YBa2Cu3O7 (space group Pmmm) by PBEsol → volume 13 Å3/atom [experiment: volume 13.24 Å³/atom (diffraction)]
rhombohedral ordered In$_{0.5}$GaAl$_{0.5}$O$_{3}$ (space group R3, #146), +1.5% uniaxial strain along [1-100] by MACE-MPA-0 (machine-learned potential) → volume 10 Å3/atom